Calculated properties

| Crystal | Space group | System | Theory | Remark | Result | observed |
|---|---|---|---|---|---|---|
| tetragonal Ti2RhNi | P4/mmm, No. 123 | - | DFT-HSE06 | - | average DOS within approximately ±0.2 eV of the Fermi level 0.676 states/eV per atom; mean magnitude of the group velocity on the Fermi surface 3.662 10⁵ m/s; Hill shear modulus 56.72 GPa; Young's modulus (Voigt–Reuss–Hill average) 155.2 GPa; elastic stiffness constant C11 290.1 GPa; elastic stiffness constant C12 147.7 GPa | - |
| cubic Zr6InZn | Pm-3, No. 200 | - | DFT-PBEsol | - | lowest optical phonon frequency at Γ (imaginary shown as negative) 107.9 cm-1; EPC constant λ 0.226; average distance an electron travels between collisions at room temperature 9.571 nm | - |
| hexagonal PbTe | P63/mmc, No. 194 | -0.8% axial strain in the [11-20] direction | DFT-r2SCAN | - | volume 35.3 Å³ per atom | unstrained PbTe (Fm-3m): volume 33.60 Å³/atom (diffraction) |
| monoclinic Zr3TiP2Se4 | Pm, No. 6 | - | DFT (LDA) | doubtful: it includes the strain energy of another functional's geometry | heat of formation -1.34 eV atom⁻¹ | - |
| tetragonal AgIr7 | P4/mmm, No. 123 | -1.5% isotropic strain within the (110) plane | GFN1-xTB (tight binding) | - | volume 15.3 Å³ per atom | - |
| triclinic ZnGa2SeSTe2 | P1, No. 1 | -3% isotropic strain within the (100) plane | MACE-MPA-0+D3(BJ) (machine-learned potential) | - | volume 25.3 Å³ per atom | - |
| monoclinic Si2SnGe | Cc, No. 9 | - | HSEsol | - | lowest optical phonon frequency at Γ (imaginary shown as negative) 78.76 cm-1 | - |
| hcp Zn | P63/mmc, No. 194 | relaxed from hcp | DFT-PBEsol | - | ρ(300 K) 5.5 μΩ cm | resistivity 5.92 μΩ cm (hexagonal, 298 K) |